1. V2PtS4Se2 in P3m1, on the lattice of Sn2PtS4Se2: rVV10 density of electronic states g(E) within roughly 0.2 eV on either side of the Fermi level 0.855 states/eV per atom, spin polarization around the Fermi energy 83.64 %, largest on-site spin moment 1.396 Bohr magnetons
2. L12-ordered Pt3Cr: rev-vdW-DF2 density of electronic states g(E) within roughly 0.4 eV on either side of the Fermi level 1.135 states/eV per atom, spin polarization around the Fermi energy 58.13 %, largest on-site spin moment 2.736 Bohr magnetons; vs expt.: ordered moment = 2.88 μB (for Cr, polarized neutron diffraction)
3. B5P2AsBi2 in No. 5, at 5 GPa: r2SCAN cell volume per atom 14.5 Å³ per atom
4. Ag2CO3 in P21/m: PBEsol cell volume per atom 12.3 Å³ per atom; vs expt.: volume = 12.57 Å³/atom (diffraction)
5. InGaAl4P6 in P3m1: r2SCAN lowest zone-centre optic mode frequency (negative when imaginary) 47.03 cm^-1, average lattice thermal conductivity at room temperature 37.54 W/m·K, phonon thermal conductivity perpendicular to the c-axis at room temperature 47.85 W/m·K, lattice thermal conductivity (κ_xx + κ_yy + κ_zz)/3 at room temperature with one isotope per element 37.87 W/m·K
6. Zr2Sc8CdMg in No. 139: PET-MAD-S 1.6 (machine-learned potential) transverse wave speed c_T in a polycrystalline solid 2.571 km s⁻¹, Θ_D (elastic) 295.9 K
7. MgAg2SiSe4 in I-4, on the lattice of MgAg2SiS4: PBEsol lowest zone-centre optic mode frequency (negative when imaginary) -53.01 cm^-1, ⟨ε_∞⟩ 7.598, directionally averaged long-wavelength refractive index 2.756, optical anisotropy Δn (n_e − n_o) -0.081
8. SiO2 (silica) in No. 14, -2.4% biaxial strain in the (001) plane: Vashishta (force field) mean in-plane stress (negative in compression) -1.133 GPa
9. Sn4Pb2Te3Se3 in No. 12: r²SCAN+rVV10 (remark: doubtful: it includes the strain energy of another functional's geometry) ΔE_f -0.42 eV atom⁻¹
10. Hf3S2 in I4/mmm: rVV10 lowest zone-centre optic mode frequency (negative when imaginary) 84.14 cm^-1
11. Al3Gd2LaTe6 in No. 1: r2SCAN net magnetization 1.17 μ_B/atom
12. InCu4Y in No. 216: PBEsol cell volume per atom 15.1 Å³ per atom